Simulation summary

r2SCAN meta-GGA run on BiSc3Te2, (001) surface slab, slab thickness of about 12 Å, surface indexed in the ordered cell finished: electron work function = 3.21 eV
r2SCAN+SOC run on Ta3Ru2Al [P4/mmm], (110) surface, 6.3 Å film finished: electron work function = 4.58 eV
PET-MAD-S 1.6 (machine-learned potential) run on RuPdSi4 [R-3m], neutral N interstitial, 24-atom cell, from the pure elements finished: defect formation enthalpy ΔHf = 0.44 eV
r2SCAN+D3(BJ) run on Ag2O14SSe3Ta2 [No. 6] finished: calculated electronic band gap = 2.49 eV
r2SCAN meta-GGA run on BiIrSe(001) surface [No. 198], 12.6 Å thin film finished: E_vac − E_VBM = 4.74 eV
HLE17 run on CsGdTe4 [No. 125] finished: magnetic moment = 1.16 μB/atom
AM05 run on ordered PbSe0.375Te0.625 [No. 10], Bi replacing Te (Bi(Te)) (site 1 of 3), 1/10 substitution (remark: doubtful: it includes the strain energy of another functional's geometry) finished: energy of substitution = 1.47 eV
HSE06 hybrid DFT run on Pd3Pt3Zn [No. 176], neutral Pt on the Zn site (Pt(Zn)), 28-atom cell, chemical potentials of the pure elements (remark: doubtful: it includes the strain energy of another functional's geometry) finished: defect formation enthalpy ΔHf = 1.56 eV
DFT (PBEsol) run on Ni2Si4Ti3 [No. 12], Co replacing Ni (Co(Ni)), 1/8 substitution finished: DOS within ~0.4 eV of EF = 0.541 states/eV per atom
HISS+SOC run on ZrPd2Cu [Pmmn], (100) surface, 9.1 Å film (remark: doubtful: it includes the strain energy of another functional's geometry) finished: γ_surf = 1.68 J m⁻²
optB88-vdW run on BaIr2Sn2(100) surface [No. 129], 4.5 Å thin film finished: DOS within ~0.2 eV of EF = 0.592 states/eV per atom
SevenNet-l3i5 (machine-learned potential) run on L21 GeMn2Ti(110) surface, 4.1 Å thin film finished: γ_surf = 1.90 J m⁻²
DFT (PBEsol) run on BaO3Zr(10-10) surface [No. 167], 5.1 Å thin film finished: E_vac − E_VBM = 4.35 eV
HSE06 hybrid DFT run on BaOSZn(100) surface [No. 29], 6.2 Å thin film finished: calculated electronic band gap = 3.30 eV; vs expt.: bulk BaOSZn (Cmcm): optical gap = 3.9 eV (give or take 0.3, at an unstated temperature, by diffuse-reflectance spectroscopy)
r2SCAN+D3(BJ) run on CuI [P-3m1], sheet, 1 layer finished: electron affinity (EA) = 2.30 eV; vs expt.: CuI (F-43m): electron affinity = 3 eV
HSE06 hybrid DFT run on MoTaW6 [No. 65], neutral vacancy on the W sublattice (V(W)) (site 2 of 3), supercell size: 32 atoms finished: DOS within ~0.4 eV of EF = 0.362 states/eV per atom
r2SCAN+rVV10 run on AsCoNb4(101) surface [No. 124], 5.9 Å thin film finished: electron work function = 4.03 eV
DFT (PBEsol) run on LaYPt2 [Amm2] finished: formation energy per atom = -1.15 eV atom⁻¹
HSE06 hybrid DFT run on MgPtZr2, (110) surface slab, thickness of about 12 Å, with substitution of the outermost Mg by Ca finished: DOS within ~0.2 eV of EF = 0.538 states/eV per atom
DFT (PBEsol) run on As3Ga5NP [No. 8] finished: formation energy per atom = -0.27 eV atom⁻¹
PET-OMat-S (machine-learned potential) run on Au2CNV4 [No. 164] (remark: without LO-TO splitting) finished: maximum zone-center phonon frequency (no LO-TO splitting) = 703 cm^-1
DD-RSH-CAM run on AlClSe [No. 156] finished: calculated electronic band gap = 5.62 eV
PET-OMat-S (machine-learned potential) run on FeNiSn2Zr2 [No. 90] finished: Hill shear modulus = 59.84 GPa, VRH Young's modulus = 152.8 GPa, c11 = 184.6 GPa, c12 = 49.11 GPa, c13 = 92.06 GPa, c33 = 207.0 GPa
r2SCAN meta-GGA run on Al2BaBi2O7 [No. 155], Sn replacing Bi (Sn(Bi)), 1/8 substitution finished: net μ_spin per cell = 1 μ_B, maximum atom-resolved spin moment = 0.116 μ_B
DFT (PBEsol) run on BaCdS2(001) surface [No. 62], 13.8 Å thin film finished: γ_surf = 0.51 J m⁻²
PBEsol+D3 run on ordered Cd0.6Hg0.4Te(100) surface [No. 44], 9.2 Å thin film (remark: doubtful: it includes the strain energy of another functional's geometry) finished: γ_surf = 0.38 J m⁻²
DFT (PBEsol) run on Au2Pd2W [No. 8] finished: DOS within ~0.4 eV of EF = 0.578 states/eV per atom, excess enthalpy over a mechanical mixture of I4/m WPd4 and I4/m WAu4 = -105.2 meV/atom
r2SCAN+D3(BJ) run on Cu3Si [Pmmn], neutral Cu-on-Si antisite, 32-atom cell, Si-rich (remark: doubtful: it includes the strain energy of another functional's geometry) finished: defect formation enthalpy ΔHf = 0.41 eV
r2SCAN+SOC run on AlV3 [No. 223], Nb replacing Al (Nb(Al)), 12.5% Nb doping finished: DOS within ~0.4 eV of EF = 1.290 states/eV per atom
HLE17 run on GaNb4Se2Te6 [No. 44] finished: DOS within ~0.4 eV of EF = 0.511 states/eV per atom
WC run on Ni [Fm-3m], (110) surface, 7.3 Å film finished: magnetic moment = 0.66 μB/atom
HISS run on AuBaPd2(11-20) surface [No. 166], 4.6 Å thin film finished: electron work function = 3.62 eV